Q: What does r2SCAN give for an isolated sheet of Bi2 Cd1 S4?
A: The E_vac − E_VBM is 6.4 eV.

Task: estimate the PBEsol result for tetragonal Ag1 Al2 Co1 [P4/mmm, No. 123] (ferromagnetic (100) sheets with alternating magnetization).
Answer: theoretical density 6.742 g/cm³ and average nearest-neighbor distance 2.540 Å

Task: estimate the PBE result for Pb2HfTiO6 [Pmm2] (+2.4% biaxial strain in the (100) plane, other dimensions held).
Answer: calculated band gap 2.4 eV

Q: What does LDA give for rhombohedral As1 B1 Ga1 P1 [R3m, No. 160]?
A: The D(E) averaged from about 0.2 eV below to about 0.2 eV above EF is 0.065 states/eV per atom.

Task: estimate the PET-OMAD-S (machine-learned potential) result for rhombohedral Ba1 I1 P1 Sr1 [R3m, No. 160].
Answer: lowest zone-centre optic mode frequency (negative when imaginary) 55.94 1/cm

Q: What does LDA give for orthorhombic Ge1 Na2 O3 [Cmc21, No. 36] (remark: doubtful: it includes the strain energy of another functional's geometry)?
A: The ΔEf is -2.0 eV atom⁻¹.

Q: What does PET-MAD-S 1.6 (machine-learned potential) give for monoclinic Ga1 In3 N6 Y2 [Cm, No. 8]?
A: The K0 is 129 GPa.

Q: What does PBE give for cubic ZrN?
A: The mean atomic volume is 12 A^3/atom.
In the lab, it shows a volume of 11.99 Å³/atom (diffraction).

Q: What does rigid-ion Morse (force field) give for tetragonal Ba3 O9 Sn1 Ti2 [P4/mmm, No. 123]?
A: The lowest zone-centre optic mode frequency (negative when imaginary) is 95.94 1/cm.

Q: What does PBEsol give for monoclinic Al1 Ga2 In2 P5 [Cm, No. 8]?
A: The a is 13.18 Å, the b is 3.966 Å, the lattice constant c is 9.725 Å, the theoretical density is 4.135 g/cm³, the average nearest-neighbor distance is 2.390 Å and the conventional unit-cell parameter β is 119.5 degrees.

Task: estimate the PBEsol result for SiC3 [Imm2] (+3% uniaxial strain along [100]).
Answer: longest Si bond length in the first coordination shell 1.920 Å and mean ε_trans -0.262 %

Q: What does PBE give for CdSnSi2O7 [C2] (+1.5% biaxial strain in the (001) plane, other dimensions held)?
A: The me* is 0.34 m0.